Simulation summary

CoO(OH) in #29 by HSE06 -> calculated energy gap 3.64 eV
ordered Zr0.25Ti0.75Ni3 in #166 by r2SCAN -> V/N 11.8 Å³ per atom
ScMoF6 in #148 by r2SCAN+U (remark: the magnetic order is undecided) -> largest local moment 1.76 μB, μ0M 0.00 T, energetic preference for ferromagnetism over the lowest-lying alternative ordering 0.0 meV per magnetic atom
Co3O2(BO3) in #10 by r2SCAN+U -> largest local moment 2.53 μB, abs(P(EF)) 100 % [experiment: Co3O2(BO3) (Pbam): ordered moment = 3.8 μB (for Co, the largest of four cobalt sites, at a low temperature, by neutron diffraction)]
MgFeF6 in #2 by r2SCAN+U -> formation energy -2.74 eV atom⁻¹
CaYbZn2In2 in P-3m1 by r2SCAN -> crystallographic density Dx 6.79 g cm⁻³, formation energy ΔEcp relative to the most competing phases 15 meV/atom, cohesive energy Ec 2.45 eV atom⁻¹, D(EF) 0.48 per eV per atom
LiNiS2 in #122 by r2SCAN -> formation energy -0.68 eV atom⁻¹
MgV4O5 in #139, gap: HSE06, wavelength: 589, thickness: 500 by r2SCAN with independent particles and HSE06's gap, where absorption reaches 1 per μm (remark: by direct transitions alone, 0.34 eV above the indirect gap) -> photon energy at α = 1 × 10⁴ cm⁻¹ 3.25 eV
Cu2SO5 in I41/amd by a learned potential, which relaxed it where DFT didn't -> MLIP-relaxed volume 10.73 Å³ per atom, E_form (relaxed and evaluated with an ML potential) -1.147 eV atom⁻¹, ΔE_hull from MLFF-only structural relaxation 53 meV/atom
norsethite BaMg(CO3)2 in #167 by r2SCAN -> magnetic moment per atom 0.00 μ_B/atom
Cr5Ga in #12 by r2SCAN+rVV10 -> V/N 12.9 Å³ per atom
ZnPdF6 in #148 by r2SCAN+rVV10 -> magnetic moment per atom 0.00 μ_B/atom